[r2SCAN] Sc2AuZn (Fm-3m): density = 7.72 g/cm3, energy above the lowest-energy combination of other phases = 15 meV per atom, cohesive energy = 3.86 eV per atom, DOS at the Fermi level = 0.61 per eV per atom
[r2SCAN+rVV10] Cs7SbTe2 (P21/m): compression modulus = 12 GPa
[band alignment in G0W0 (on r2SCAN's bands)] (3-2-12)-oriented Sr6CaZr(BO3)6 surface (R-3) (remark: about 1.9 eV less on a face of like energy): ionisation potential of the most stable crystal face from one-shot GW = 8.04 eV, depth of the G0W0 conduction band minimum below the vacuum level at the most stable surface = 0.62 eV
[r2SCAN+rVV10] Ge5As2Te8 (P-3m1): magnetic moment = 0.00 μ_B/atom
[r2SCAN] Cu8ZnSi (I4/mmm): density = 8.36 g/cm3, energy above the lowest-energy combination of other phases = 90 meV per atom, cohesive energy = 3.71 eV per atom, DOS at the Fermi level = 0.27 per eV per atom
[r2SCAN] TaBO4 (I4_1/a): modulus of rigidity (G) = 160 GPa, Young's modulus E = 412 GPa
[HSE06] Li2FeO2 (C2/m): E_form = -1.75 eV per atom
[r2SCAN+U] Ti3Sn8TaO16 (C222): largest atom-resolved magnetic moment = 0.65 Bohr magnetons, magnetisation μ0M = 0.00 T, lowest energy among non-FM spin configurations, referenced to FM = -8.7 meV per magnetic atom
[HSE06 (on a learned potential's structures, which DFT didn't relax again where its forces were small, with any size correction from that potential's own relaxations, and in HSE06's lattice)] Li4NH (I4_1/a), ion: Li, by: vacancy, directions: 3: activation energy for lithium migration in all three dimensions by the vacancy mechanism, calculated with HSE06 = 0.36 eV
[r2SCAN+rVV10] MoIn31Sn15SbTe16 (P1): E_form = -0.16 eV per atom
[r2SCAN] ordered Cd1.5Zn3.5Cl8 (P2_1/m): electronic part of the relative permittivity at the r²SCAN level = 3.48
[r2SCAN+rVV10] VS (P1): volume = 15.9 Å^3/atom [measured: VS (P63/mmc): volume 14.21 Å³/atom (diffraction)]
[r2SCAN+rVV10] TlTaF8 (C2/m): E_form = -2.86 eV per atom
[HSE06+D3] RbAlTe2 (I-42d): computed min. direct gap = 3.01 eV, computed band-gap energy (incl. SOC) = 2.87 eV, density = 4.41 g/cm3, energy above the lowest-energy combination of other phases = 64 meV per atom
[r2SCAN+rVV10] ZnSe (Pnnm): compression modulus = 66 GPa [measured: ZnSe (F-43m): bulk modulus 59.5 GPa]
[r2SCAN] WReB4 (Pmma): E_form = -0.41 eV per atom
[r2SCAN] LiInO2 (P2): density = 5.88 g/cm3, energy above the lowest-energy combination of other phases = 21 meV per atom, cohesive energy = 4.34 eV per atom
[r2SCAN] Fe3Ga4 (C2/m): modulus of rigidity (G) = 66 GPa, Young's modulus E = 169 GPa
[PBEsol] Sr15Ti16N32 (P4mm): volume = 14.4 Å^3/atom
[r2SCAN+rVV10] LiAlSiTe4 (I-4), (101) surface (remark: perhaps lowered by a distortion): surface energy σ = 0.50 J/m^2
[r2SCAN, against HSE06's band edges] ordered Hf0.5Ti0.5O2 (I4_1md), H_i center: donor energy level below the bottom of the conduction band = 0.55 eV, min(ET − EV, EC − ET) for the deepest defect level = 0.55 eV, formation energy of H_i⁺ at the VBM relative to H2 gas = -2.01 eV
[r2SCAN+rVV10] As2S3 (Pmn2_1): density = 3.11 g/cm3, energy above the lowest-energy combination of other phases = 21 meV per atom, cohesive energy = 3.22 eV per atom [measured: As2S3 (orpiment, P21/c): density 3.43 g/cm³ (298 K); As2S3 (phase not stated): cohesive energy 3.32 eV per atom (heats of formation)]
[HSE06, as a correction to r2SCAN+rVV10] (0 1 0)-oriented CsTbBr4 surface (P-1), against: Si (remark: about 0.7 eV more on a face of like energy; 4f levels left out): ionisation energy calculated with HSE06 = 7.31 eV, E_vac − EC (HSE06) = 2.40 eV
[r2SCAN+rVV10] Ba6Bi3O2 (I4/mmm): magnetic moment = 0.00 μ_B/atom
[r2SCAN+rVV10] HfCl2 (P6_3/mmc): volume = 20.7 Å^3/atom
[r2SCAN+rVV10] ThHfO4 (I4_1/a): E_form = -3.98 eV per atom
[r2SCAN] NdTaO4 (P2_1/c) (remark: 4f moments left out): magnetic moment = 0.00 μ_B/atom
[PBEsol] Zr2Ni2Cu5 (C2/m): average vacancy-set energy = 1.65 eV
[HSE06+D3] Bi3Ga2IrO9 (P-1): magnetic moment = 0.00 μ_B/atom
[HSE06] Ca15Ge9O32 (P1): computed bandgap = 3.82 eV
[r2SCAN] Pt3Ga4Ge3 (Im-3m): E_form = -0.31 eV per atom
[r2SCAN] (2 2 1)-oriented RuIr3Sn8 surface (Pm-3m): surface energy σ = 0.93 J/m^2